rock-salt AgF / DFT-LDA / D(E) averaged from about 0.2 eV below to about 0.2 eV above EF: 0.616 states/eV per atom / average band velocity magnitude at EF: 2.008 10⁵ m/s
Co7Ga (I4/mmm) / r2SCAN meta-GGA (remark: doubtful) / VRH shear modulus G: 87.48 GPa / VRH Young's modulus: 228.0 GPa / C11: 247.3 GPa / C12: 168.7 GPa / C13: 166.0 GPa / C33: 243.7 GPa
GeSiO3 (Pm-3m) / r2SCAN meta-GGA / median ħω of optical transitions: 6.413 eV
Co5Ru (P-62m, #189) / DFT-LDA / D(E) averaged from about 0.2 eV below to about 0.2 eV above EF: 1.597 states/eV per atom / spin polarisation near the Fermi level: 10.18 % / highest spin magnetic moment among all atomic sites: 1.431 μB
AuPd2PtZn (Cmcm, #63) / HSE06 hybrid DFT / calculated band-gap energy: 0.0 eV
SZr (P4/nmm, #129) / r2SCAN meta-GGA / V/N: 18 Å³/atom [expt.: volume 19.88 Å³/atom (diffraction)]
La2MgO2PdSb2 (P-4m2, #115) / BLYP / D(E) averaged from about 0.2 eV below to about 0.2 eV above EF: 0.335 states/eV per atom
As3Ga2In2Sb (P3m1, #156) / HSE06 hybrid DFT / bulk modulus B0: 59 GPa